Crystal, Symmetry, System, measured, Functional, Result
FeNbSe3, P21/m, -, -, r2SCAN+rVV10, ΔE_f -0.73 eV per atom
BOsTa (211), No. 51, -, -, r2SCAN+rVV10, surface energy per unit area 3.37 J m⁻²
Sc3C4, P4/mnc, temperature: 1600, -, "PET-MAD, by classical dynamics at 300 K", "linear CTE at 300 K (MD, universal potential) 9.8 ppm/°C"
ScHf4N5, Immm, (010) surface, -, r²SCAN, surface energy per unit area 1.66 J m⁻²
GeHfO4, No. 88, -, bulk modulus 242 GPa, r²SCAN, K_0 238 GPa
Cd3Zn2TeSe4, Imm2, -, -, r2SCAN+rVV10, lowest E_f (antisite pair) -0.05 eV
B6O13Zn4, No. 217, -, "volume 9.07 Å³/atom (160 K, diffraction)", HSE06, cell volume per atom 9.1 Å^3/atom
B2BaGa2O7 (110), No. 63, -, -, r²SCAN, valence band maximum below the vacuum level 6.57 eV
AlAsS2Zn2 (11-20), No. 156, -, -, r²SCAN, surface energy per unit area 0.61 J m⁻²
LiBiGe3Te5, Cm, -, -, r²SCAN, density 6.17 g/cm³; ΔE vs. competing phases 61 meV atom⁻¹; cohesion energy 2.92 eV per atom
Hg8Mg7O16Pb, No. 12, -, -, r2SCANh, density 8.29 g/cm³; ΔE vs. competing phases 43 meV atom⁻¹
Ba3PdAs2, R-3m, (0001) surface, -, r²SCAN, surface energy per unit area 0.52 J m⁻²
LaPt3Zn2, No. 191, neutral Pt vacancy, -, r2SCAN with the RPA's correction, RPA-corrected E_f(V_Pt) 2.25 eV
Ga7AlAs8, F-43m, -, -, QSGW, calculated band gap E_g 1.85 eV
GaMnNi2 (112), No. 139, -, -, r²SCAN, work function φ 4.69 eV
ilmenite FeTiO3, R-3, (20-25) surface, -, r²SCAN, surface energy per unit area 1.03 J m⁻²